First-principles data

tin silicide (SnSi5) [P3m1, #156]; PBE0 (remark: doubtful: the step to a band edge, which was taken from another method's bands, may not hold here); computed smallest direct gap 1.579 eV
gallium telluride (Ga2Te3) [Cc, #9], (0 1 0) face, d_slab = 12.9 Å; HSE06@PBE; computed smallest direct gap 1.620 eV
(0001)-oriented trigonal YOF surface, d_slab = 6.3 Å; DFT (PBE); computed smallest direct gap 5.297 eV; vs measured: bulk YOF (R-3m): band gap 7.2 eV (powder)
indium selenide (InSe) [R3m, #160], nanosheet, 1-layer-thick film; PBE0@PBE; computed smallest direct gap 3.122 eV; vs measured: bulk InSe (rhombohedral, R3m): smallest direct gap 1.35 eV
Pb5SSe2Te2 [R3m, #160]; PBE0; computed smallest direct gap 1.401 eV
Sb2S3 [R-3m, #166]; r²SCAN+D3(BJ); computed smallest direct gap 0.344 eV; vs measured: Sb2S3 (Pnma): smallest direct gap 1.72 eV (single crystal, optical absorption)
aluminum tantalum oxide (AlTaO4) [I41md, #109], (1 1 0) face, d_slab = 9.2 Å; HSE06@PBE; computed smallest direct gap 4.965 eV
(10-10)-oriented trigonal K2GeF6 surface, d_slab = 14.6 Å; HSE06@PBE; computed smallest direct gap 8.337 eV
Sb2SeTe2 [R3m]; HSE06@PBE; computed smallest direct gap 0.239 eV; vs measured: Sb2SeTe2 (alloy, R-3m): band gap 0.42 eV (98 K, FTIR)
NbOBrI [C2]; hybrid DFT (HSE06); computed smallest direct gap 1.795 eV
4H-Ge [P63/mmc], (0001) surface, 20.0 Å film, hydrogen-capped; revPBE (remark: doubtful: the gap is so narrow that the bands may be crossed or inverted); computed smallest direct gap 0.067 eV
wurtzite InSb [P63mc], (10-10) surface, 4.0 Å film; DFT (PBEsol); computed smallest direct gap 1.384 eV; vs measured: bulk InSb (sphalerite, F-43m): band gap 0.18 eV (at Γ)
2H-WS2 [P63/mmc], sheet, 4 layers; DFT-LDA; computed smallest direct gap 1.803 eV; vs measured: WS2 (P63/mmc): smallest direct gap 1.97 eV (roughly, as the A exciton's energy, at an unstated temperature, by spectroscopic ellipsometry, on exfoliated multilayer flakes)
mercury cadmium selenide (HgCdSe2) [P3m1, #156], (11-20) face, d_slab = 8.8 Å; RPBE; computed smallest direct gap 1.163 eV
HfTiO4 [Pmc21]; DFT (PBEsol); computed smallest direct gap 3.069 eV
SnPtS2Se2 [Pm, #6], nanosheet, thickness of 2 layers; GLLB-SC; computed smallest direct gap 1.601 eV